* Ti3Ni3Al2 (Pm), -1% biaxial strain in the (001) plane: SevenNet-0 (machine-learned potential) strain energy 1.176 meV/atom, mean biaxial stress (tension positive) -1.290 GPa
* Ni3Fe (#59): MACE-MPA-0 (machine-learned potential) E − E(R-3m) -67.14 meV/atom
* Ni9Zn3O16 (C2): PBE+U lattice constant a 8.040 Å, lattice parameter b 7.945 Å, c 8.934 Å, β angle of the conventional unit cell 90.40 deg
* Mn3Ni3AsP2 (P-6): SevenNet-0 (machine-learned potential) cell volume per atom 11.9 A^3/atom
* Mo2SeTe3 (#187), P3m1 chemical order, 15% hetero-pairs: HSE06@PBE calculated bandgap 0.81 eV
* Ba2TiSnO6 (#225), at p = 4 GPa: rigid-ion Morse (force field) cell volume per atom 13.1 A^3/atom
* SnGe7 (#146): PET-MAD-S 1.6 (machine-learned potential) cell volume per atom 22.4 A^3/atom
* CuIn2 (#139): DFT (PBEsol) DOS within ~0.2 eV of E_F 0.386 states/eV per atom, Fermi-surface average of v_F 11.78 10⁵ m/s
* SrRuO3 (I4/mcm), +2% biaxial strain in the (001) plane: MACE-MPA-0 (machine-learned potential) strain energy 5.172 meV/atom, mean biaxial stress (tension positive) 3.257 GPa
* Cd2AsH (#123): HSE06+SOC calculated bandgap 0.00 eV
* TiMoSe4 (P-6m2), +1.5% uniaxial strain along [0001]: optB86b-vdW DOS within ~0.2 eV of E_F 0.222 states/eV per atom
* Cd2Zn3S3Se2 (#160): r2SCANh calculated bandgap 2.34 eV
* GeSi3 (#8): DFT (PBEsol) hole conductivity effective mass (directional harmonic mean) 0.184 mₑ
* Ti4CoAl7 (Imm2): DFT-LDA DOS within ~0.4 eV of E_F 0.629 states/eV per atom
* MgCdZnO3 (P3m1), +2% biaxial strain in the (11-20) plane, other dimensions held: SevenNet-0 (machine-learned potential) strain energy 9.534 meV/atom, mean biaxial stress (tension positive) 6.544 GPa
* RbBiO2 (#15): PET-OMAD-S (machine-learned potential) (remark: without LO-TO splitting) highest phonon wavenumber at q = 0 (without LO–TO splitting) 519 cm^-1
* TaSi4CGe4 (#44): DFT (PBE) DOS within ~0.2 eV of E_F 0.402 states/eV per atom
* WZ indium phosphide, under biaxial strain of -3% in the (11-20) plane: DFT (PBEsol) perpendicular strain ε_⊥ along the (11-20) normal 2.650 %
* zinc-blende gallium nitride, +3% [111] uniaxial strain: DFT (PBE) cell volume per atom 12.0 A^3/atom [experimental value: unstrained GaN (P63mc): volume 11.52 Å³/atom (diffraction)]
* lithium niobate-type zinc metagermanate, under biaxial strain of -1% in the (10-10) plane: GLLB-SC hole conductivity effective mass (directional harmonic mean) 3.242 mₑ
* NaLiY2S4 (#8): r2SCAN meta-GGA calculated direct band gap 2.265 eV
* CuInS2 (copper indium sulfide) (#156): DFT-LDA formation energy per atom -0.52 eV/atom [experimental value: CuInS2 (I-42d): formation enthalpy -222 kJ/mol (give or take 0.034, from 902 to 1,110 K, by Knudsen-cell mass spectrometry)]
* PbGeO4 (#65): SevenNet-0 (machine-learned potential) G_H 61.03 GPa, Young's modulus (Voigt–Reuss–Hill average) 160.2 GPa, Poisson's ratio (Hill) 0.312, aggregate compressional wave velocity V_P 5.329 km s⁻¹, transverse elastic wave velocity in the polycrystal 2.785 km s⁻¹, Debye temperature from elastic constants 404.1 K
* In5BN6 (#156): SevenNet-0 (machine-learned potential) formation energy per atom 0.15 eV/atom